We ran DFT-r2SCAN on monoclinic Li2Co5O10 (C2/m) and found that its largest atomic moment is 0.75 μB, its magnetisation is 0.00 T and its lead of parallel spins over the best other order is -6 meV per magnetic atom.
We ran DFT-r2SCAN on Y17Ga6CmO36 (Cm) (remark: the magnetic order is undecided) and found that its largest atomic moment is 6.36 μB, its magnetisation is 0.10 T and its lead of parallel spins over the best other order is 0.0 meV per magnetic atom.
When monoclinic WRe2I9 (P2_1/m) is calculated with r2SCAN+rVV10, the largest atomic moment is 0.25 μB, the magnetisation is 0.00 T and the lead of parallel spins over the best other order is -9 meV per magnetic atom.
We ran r2SCAN+U on tetragonal Mg24Zn4CrV3O32 (I4/mmm) (remark: the magnetic order is undecided) and found that its largest atomic moment is 3.14 μB, its magnetisation is 0.02 T and its lead of parallel spins over the best other order is -53 meV per magnetic atom.
We ran DFT-r2SCAN on trigonal Ti2Fe3Zn (P-3m1) and found that its largest atomic moment is 2.48 μB, its magnetisation is 0.58 T and its size of the spin polarisation at Fermi level is 25 %.
We ran r2SCAN+U+rVV10 on triclinic cupric oxide (P-1) and found that its largest atomic moment is 0.68 μB, its magnetisation is 0.00 T and its lead of parallel spins over the best other order is -61 meV per magnetic atom. In experiments on CuO (phase not stated), the ordered moment is 0.68 μB (for Cu, very low temperature).
When rhombohedral Na2MnPt3 (R-3m) is calculated with DFT-r2SCAN, the largest atomic moment is 4.04 μB, the magnetisation is 0.00 T, the size of the spin polarisation at Fermi level is 0.00 % and the lead of parallel spins over the best other order is -106 meV per magnetic atom.
We ran DFT-HSE06 on trirutile nickel tantalate and found that its largest atomic moment is 1.73 μB, its magnetisation is 0.00 T and its lead of parallel spins over the best other order is -3 meV per magnetic atom. Measurements on it find an ordered moment of 1.6 μB (for Ni, 1.5 K, neutron powder diffraction).
When Tl2Ba5Mn5(SO4)12 (P1) is calculated with r2SCAN+U (remark: the magnetic order is undecided), the largest atomic moment is 4.30 μB, the magnetisation is 0.06 T and the lead of parallel spins over the best other order is 0.0 meV per magnetic atom.
We ran r2SCAN+U on triclinic FeAlGe2O7 (P-1) and found that its largest atomic moment is 3.86 μB, its magnetisation is 0.00 T and its lead of parallel spins over the best other order is -20 meV per magnetic atom.
We ran r2SCAN+rVV10 on La5Ni3Ga2Si3BrF (R3m) (remark: the magnetic order is undecided) and found that its largest atomic moment is 0.07 μB, its magnetisation is 0.00 T, its size of the spin polarisation at Fermi level is 1 % and its lead of parallel spins over the best other order is 0.2 meV per magnetic atom.
We ran r2SCAN+U on hexagonal Ca5V3O13 (P6_3/m) and found that its largest atomic moment is 0.88 μB, its magnetisation is 0.00 T and its lead of parallel spins over the best other order is -12 meV per magnetic atom.
When tetragonal Ti2PdSn (I4/mmm) is calculated with DFT-r2SCAN, the largest atomic moment is 0.87 μB, the magnetisation is 0.37 T, the size of the spin polarisation at Fermi level is 53 % and the lead of parallel spins over the best other order is 10 meV per magnetic atom.
We ran DFT-r2SCAN on VO (R-3) and found that its largest atomic moment is 1.57 μB, its magnetisation is 0.00 T and its lead of parallel spins over the best other order is -159.2 meV per magnetic atom.
We ran DFT-r2SCAN on monoclinic BaAg7FeV7F48 (C2/m) (remark: the magnetic order is undecided) and found that its largest atomic moment is 3.33 μB, its magnetisation is 0.05 T and its lead of parallel spins over the best other order is 0.0 meV per magnetic atom.
We ran r2SCAN+U+rVV10 on rhombohedral KNiP3O9 (R3) (remark: the magnetic order is undecided) and found that its largest atomic moment is 1.74 μB, its magnetisation is 0.12 T and its lead of parallel spins over the best other order is 0.0 meV per magnetic atom.
When orthorhombic Ba10Ga4O (I222) is calculated with r2SCAN+rVV10, the largest atomic moment is 0.28 μB, the magnetisation is 0.04 T, the size of the spin polarisation at Fermi level is 84 % and the lead of parallel spins over the best other order is 7 meV per magnetic atom.
When tetragonal Li4Ca2FeSiO8 (P-42m) is calculated with r2SCAN+U (remark: the magnetic order is undecided), the largest atomic moment is 3.14 μB, the magnetisation is 0.28 T and the lead of parallel spins over the best other order is 0.0 meV per magnetic atom.
When orthorhombic In16SbTe7S16 (Cmm2) is calculated with HSEsol (remark: the magnetic order is undecided), the largest atomic moment is 0.34 μB, the magnetisation is 0.01 T and the lead of parallel spins over the best other order is 0.0 meV per magnetic atom.
When Gd2IrO6 (P2/c) is calculated with DFT-r2SCAN (remark: the magnetic order is undecided), the largest atomic moment is 6.86 μB, the magnetisation is 0.00 T and the lead of parallel spins over the best other order is -19 meV per magnetic atom.
We ran DFT-r2SCAN on Hf2Zr2Pb3B3 (P3m1) (remark: the magnetic order is undecided) and found that its largest atomic moment is 0.08 μB, its magnetisation is 0.03 T and its size of the spin polarisation at Fermi level is 22 %.
We ran DFT-r2SCAN on tetragonal Sc2Co6B (I4/mmm) and found that its largest atomic moment is 1.18 μB, its magnetisation is 0.00 T, its size of the spin polarisation at Fermi level is 0.00 % and its lead of parallel spins over the best other order is -5 meV per magnetic atom.
When BaSr3Mn2Ti2O12 (P63/mmc) is calculated with DFT-r2SCAN, the largest atomic moment is 2.42 μB, the magnetisation is 0.00 T and the lead of parallel spins over the best other order is -27 meV per magnetic atom.
We ran r2SCAN+U on tetragonal AgMo3O10 (P-4m2) and found that its largest atomic moment is 0.47 μB, its magnetisation is 0.00 T and its lead of parallel spins over the best other order is -9 meV per magnetic atom.